First-principles data

Compound	Space group	System	Method	Remark	Result	experimental value
double perovskite NbScBa₂O₆	-	Ti incorporated on the Nb sublattice, 1 in 4	TPSS	doubtful	total spin magnetic moment of the cell 0.333 μB; largest single-site spin moment (m_max) 0.026 μB	-
gamma-TiCu	P4/nmm	(001) surface, 17.5 Å film	PBE	-	work function Φ 4.18 eV	-
GaSbTe3	R3m	-	PBEsol+D3	doubtful: it includes the strain energy of another functional's geometry	ΔH_f -0.15 eV atom⁻¹	-
ThSb2	P4/nmm	(100) surface, 4.4 Å film	r²SCAN	-	density of states within about 0.2 eV of the Fermi energy 0.424 states/eV per atom	-
LiSi₂N₃	Cmc2₁	-	PBE0	-	calculated E_g 7.29 eV	optical gap 6.4 eV (the energy of exciton creation, at an unstated temperature, by diffuse reflectance)
ordered Cd₀.₆Hg₀.₄Te	Cm	In incorporated on the Cd sublattice (site 3 of 3), 1 in 9	PBE	-	unit-cell parameter a 8.192 angstrom; unit-cell edge length b 4.727 angstrom; c-axis lattice parameter 19.26 angstrom; mean dopant–neighbour distance over the 4 closest atoms 2.924 angstrom; change in average atomic volume 1.007 %	-
NbTiO₄	I-4m2	-	MACE-MPA-0 (machine-learned potential)	-	atomic volume 12.5 Å³ per atom	-
Sb₂SeTe₂	Pm	2D slab, 2 layers	LDA	-	m_e* 0.09 m_0	-
Co₂Pd (10-10) surface	P6₃/mmc	7.2 Å film	PBE	-	magnetic moment per atom 1.40 μ_B/atom	-
Bi₄CdCaO₁₂	Pm	-	mBJ	-	hole conductivity effective mass (directional harmonic mean) 2.301 m_0	-
LuYTa2O8	C2	N substituting for O (site 1 of 4), 12.5% N	r²SCAN	-	total spin magnetic moment of the cell 1 μB; largest single-site spin moment (m_max) 0.594 μB	-
WMoTa₂Se₈	Imm2	-	r²SCAN+rVV10	doubtful: it includes the strain energy of another functional's geometry	ΔH_f -0.78 eV atom⁻¹	-
1T-HfSe₂	-	2D slab, 2 layers	LDA	-	E_vac − E_CBM 5.32 eV	-
AlB2-type Ga₂Dy	-	-	PBE	-	unit-cell parameter a 4.254 angstrom; c-axis lattice parameter 4.178 angstrom; crystal density 7.658 g/cm³; mean nearest-neighbour (NN) spacing 2.712 angstrom; smallest interatomic separation 2.456 angstrom	a = 4.201, c = 4.066 Å (AlB2 type, X-ray diffraction)
MgScZr6Si8	C2	-	PBE	-	density of states within about 0.4 eV of the Fermi energy 0.423 states/eV per atom; enthalpy of mixing ΔH_mix from the Imm2 end members ScZr₃Si₄ and MgZr₃Si₄ 7.489 meV atom⁻¹	-
Ga₂AlLi₃O₆	C2/m	-	PBEsol	-	atomic volume 8.1 Å³ per atom	-
AlN	Fm-3m	-	SevenNet-0 (machine-learned potential)	-	largest normal-mode wavenumber at the simulation cell's Brillouin-zone center 713.5 cm^-1	-
Al₂InLuO₆	R3	-	PBEsol	-	atomic volume 10.2 Å³ per atom	-
WNbS₄	Pm	2D slab, 2 layers	r²SCAN	-	density of states within about 0.2 eV of the Fermi energy 0.441 states/eV per atom	-
orthorhombic As	-	2D slab, 5 layers	PBE	-	work function Φ 4.16 eV	As (R-3m): work function 3.75 eV (flagged relatively uncertain, photoemission)
Ca₃BN₃	P4/mmm	-	PBE	-	calculated smallest valence-to-conduction band gap at the same k-point 0.604 eV	-
BiSbTe₃	R3m	2D slab, 1 layer	LDA	-	ionization energy 5.28 eV	-
ordered Sn₀.₁₂₅Si₀.₃₇₅Ge₀.₅	Amm2	Sb incorporated on the Ge sublattice (next to 4 Si), 1 in 16	PBEsol	-	unit-cell parameter a 4.052 angstrom; unit-cell edge length b 8.122 angstrom; c-axis lattice parameter 11.42 angstrom; mean dopant–neighbour distance over the 4 closest atoms 2.652 angstrom; change in average atomic volume 1.877 %	-
GaAl₅In₆P₁₀As₂	P1	-	PBE	-	m_e* 0.11 m_0	-